crystal  symmetry  system  method  remark  result  measured
VPd₂Cu  Fmmm  -  DFT (PBEsol)  doubtful: it relaxed to a cell whose proportions differ from the given one's by over 8%  formation energy from the elements -0.22 eV per atom  -
HgSnS₂  Amm2  -  hybrid DFT (HSE06)  -  DOS near EF (about ±0.2 eV) 0.261 states/eV per atom; Fermi-surface average of vF 9.556 10⁵ m/s  -
trilithium tantalate  Pmn2₁  at 7.5 gigapascals  hybrid DFT (HSE06)  -  maximum distance from Ta to its first-shell neighbors 2.008 Å; ΔV/V -13.23 %  -
ZrNi₂Sb  P6₃/mmc  -  DFT (PBEsol)  -  bulk modulus B 164 GPa  -
Ta₂RuGe₂  P4/mbm  lattice parameters set to Hf₂RuGe₂ values  PET-OMat-S (machine-learned potential)  -  VRH shear modulus G 67.30 GPa; aggregate Young's modulus Y (VRH) 173.6 GPa; elastic stiffness c11 250.7 GPa; elastic stiffness c12 86.92 GPa; elastic stiffness c13 103.9 GPa; elastic stiffness c33 167.0 GPa  -
Fe₃In₂Si₄  Cmcm  -  HISS  -  DOS near EF (about ±0.4 eV) 0.131 states/eV per atom  -
ordered Zr₀.₃₇₅Ti₀.₆₂₅Si  Pm  -  PET-MAD-S 1.6 (machine-learned potential)  -  volume per atom 15.9 Å³ per atom  -
Ta₄N₃  I4/mmm  -  DFT (r2SCAN)  -  formation energy from the elements -1.07 eV per atom  -
BaCrO4  I41/a  -  B1WC  -  calculated energy band gap 4.06 eV  BaCrO4 (Pnma): band gap 2.6 eV
cobalt sesquiselenide  R3̄  -  DFT (PBEsol)  -  total magnetic moment per atom 0.13 μB/atom  -
Cr₄CN  I4̄m2  -  N12  -  volume per atom 9.5 Å³ per atom  -
AgGe2As3  Cc  -  HSEsol  -  calculated energy band gap 0.00 eV  -
TiCo₂Al  P4/mmm  -  DFT (r2SCAN)  -  bulk modulus B 196 GPa  -
β-aluminium titanate  Cmcm  +2% strain along [001], no Poisson relaxation  hybrid DFT (HSE06)  -  calculated energy band gap 4.73 eV  -
In₅AlP₃Sb₃  Amm2  +0.8% uniaxial deformation along [010]  hybrid DFT (HSE06)  -  calculated energy band gap 0.00 eV  -
Hf₂VSi₂Ge  Cmmm  -  DFT (PBEsol)  -  formation energy from the elements -0.41 eV per atom  -
Cr3Si-type trimolybdenum silicide  -  -3% uniaxial deformation along [001]  rSCAN  -  calculated energy band gap 0.00 eV  unstrained Mo3Si (Pm-3n): band gap 0 eV (a metal, no gap)
BaZn₂O₃  Immm  -  HLE16  -  electron effective mass 0.38 m₀  -
V₄AlB₅  Amm2  at 4.5 gigapascals  OFR2  -  calculated energy band gap 0.00 eV  -
GdMoO₄  I4₁/amd  -  MACE-MPA-0 (machine-learned potential)  without LO-TO splitting  highest optical phonon frequency at Γ 798 cm-1  -
Cu₂MgGeS₂Se₂  C2  -  hybrid DFT (HSE06)  -  volume per atom 21.1 Å³ per atom  -
RuRhCo2Al4  I4/mmm  -0.75% biaxial strain in the (001) plane  DFT (PBEsol)  -  volume per atom 12.1 Å³ per atom  -
YAlB₂O₆  R3̄  -  DFT (r2SCAN)  -  volume per atom 9.7 Å³ per atom  -
lithium thioantimonate(III)  R3̄  -1% (0001) biaxial strain  MACE-MPA-0 (machine-learned potential)  -  volume per atom 20.4 Å³ per atom  -
InB₂NAsP  Pm  -  DFT (r2SCAN)  -  electron effective mass 0.20 m₀  -
Pb₃Mg₃SSe₅  P3m1  +3% [0001]/[11̄00] shear strain  SevenNet-0 (machine-learned potential)  -  total energy per atom referenced to zero strain 2.209 meV atom⁻¹; shearing stress (τ) 0.965 GPa  -
Ag2MnSnS4  I-4  -  PET-OMat-S (machine-learned potential)  -  bulk modulus B 53 GPa  -
hcp lutecium  -  +1.5% uniaxial deformation along [112̄0]  vdW-DF2  -  volume per atom 30.3 Å³ per atom  unstrained Lu (P63/mmc): volume 29.50 Å³/atom (diffraction)
FeCo3Ni12  P4/mmm  -  MACE-MPA-0 (machine-learned potential)  -  elastic stiffness c44 140.9 GPa; isotropic Poisson ratio (VRH) 0.289; polycrystalline longitudinal sound velocity 6.389 km/s; transverse sound velocity vt of the polycrystalline aggregate 3.478 km/s; θD from elastic constants 519.1 K  -
Co₆PtNi  C2/m  +1.2% uniaxial deformation along [100]  DFT (PBEsol)  -  volume per atom 11.1 Å³ per atom  -
iron(III) vanadate  C2/m  -  DFT (r2SCAN)  not the ground state  total magnetic moment per atom 0.83 μB/atom  -
cubic perovskite barium metasilicate  -  -  DFT (PBEsol)  doubtful  hole effective mass (harmonic mean over directions) 0.902 m₀  -